First-principles data

- MgCd2Zn2O5 in R3m: MACE-MPA-0 (machine-learned potential) elastic tensor component C44 23.28 GPa
- Cd5ZnO6 in P-3m1, no. 164, P = 20 GPa: MACE-MPA-0+D3(BJ) (machine-learned potential) cell volume per atom 11.4 A^3/atom
- TiWVC2 in R3m, no. 160: PET-OMat-S (machine-learned potential) elastic tensor component C44 116.2 GPa, VRH Poisson's ratio 0.269, aggregate compressional wave velocity V_P 6.747 km s⁻¹, isotropic aggregate V_S 3.793 km s⁻¹, elastic-constant Debye temperature T_D 561.2 K
- Ce3Sn in Pm-3m: r2SCAN meta-GGA (remark: doubtful) cell volume per atom 28.9 A^3/atom; vs observed: volume = 29.90 Å³/atom (diffraction)
- zinc-blende HfC in F-43m: DFT (PBE) cell volume per atom 16.1 A^3/atom
- Ga5BP6 in Cm, no. 8: GFN1-xTB (tight binding) Hill-averaged shear modulus G_H 42.47 GPa, E_VRH 107.6 GPa, VRH Poisson's ratio 0.267, Vickers hardness predicted by an empirical model 6.413 GPa, aggregate compressional wave velocity V_P 6.033 km s⁻¹, isotropic aggregate V_S 3.403 km s⁻¹
- Nb2O5 in Cmmm, no. 65, ε_[001] = +2%, uniaxial: DFT (PBE) hole effective mass (harmonic mean over directions) 2.206 m_e
- Sr2HfRuO6 in I4/m, no. 87, +2% equibiaxial strain in (100), other strain components zero: DFT (PBEsol) magnetic moment 0.20 μB/atom